DFT results

Pd₂Ba₂SiGe₅ (Amm2, orthorhombic) | BLYP | density of states within about 0.4 eV of the Fermi energy 0.407 states/eV per atom | ΔH_mix relative to BaPdSi₃ (I4mm) and BaPdGe₃ (I4mm) 4.230 meV per atom
ZnPdScMg (Imm2, orthorhombic) | r²SCAN | density of states within about 0.4 eV of the Fermi energy 0.543 states/eV per atom | ΔH_mix relative to Sc₂PdZn (Fm-3m) and Mg₂PdZn (Fm-3m) -32.39 meV per atom
GaAl₃Mo₄Zr₄ (Amm2, orthorhombic), under biaxial strain of -1.2% in the (001) plane | GGA-PBEsol | density of states within about 0.4 eV of the Fermi energy 0.525 states/eV per atom | average in-plane normal stress (+ tensile, − compressive) -3.613 GPa
Al₃Zr (R-3m, rhombohedral) | r²SCAN | density of states within about 0.4 eV of the Fermi energy 0.395 states/eV per atom | VRH shear modulus G 78.15 GPa | polycrystalline Young's modulus (Hill) 190.1 GPa | elastic tensor component C11 215.1 GPa | elastic tensor component C12 54.67 GPa | elastic tensor component C13 61.08 GPa; vs measured: Al3Zr (I4/mmm): Young's modulus = 200 GPa (295 K, Berkovich nanoindentation)
Au₈La₂SrBa (Immm, orthorhombic) | r²SCAN | density of states within about 0.4 eV of the Fermi energy 0.548 states/eV per atom
Zn₂Ni₃CoSc₆ (I4mm, tetragonal), under biaxial strain of +1.6% in the (001) plane, other dimensions fixed | GGA-PBEsol | density of states within about 0.4 eV of the Fermi energy 0.710 states/eV per atom | E_strained − E_unstrained 6.271 meV per atom | average in-plane normal stress (+ tensile, − compressive) 3.797 GPa
Sr3Ca3CoCu2Al3 (Cm), at 2 GPa | HSE03+SOC | density of states within about 0.4 eV of the Fermi energy 0.745 states/eV per atom
Ba8Sb3As (Amm2) | rVV10 | density of states within about 0.4 eV of the Fermi energy 0.698 states/eV per atom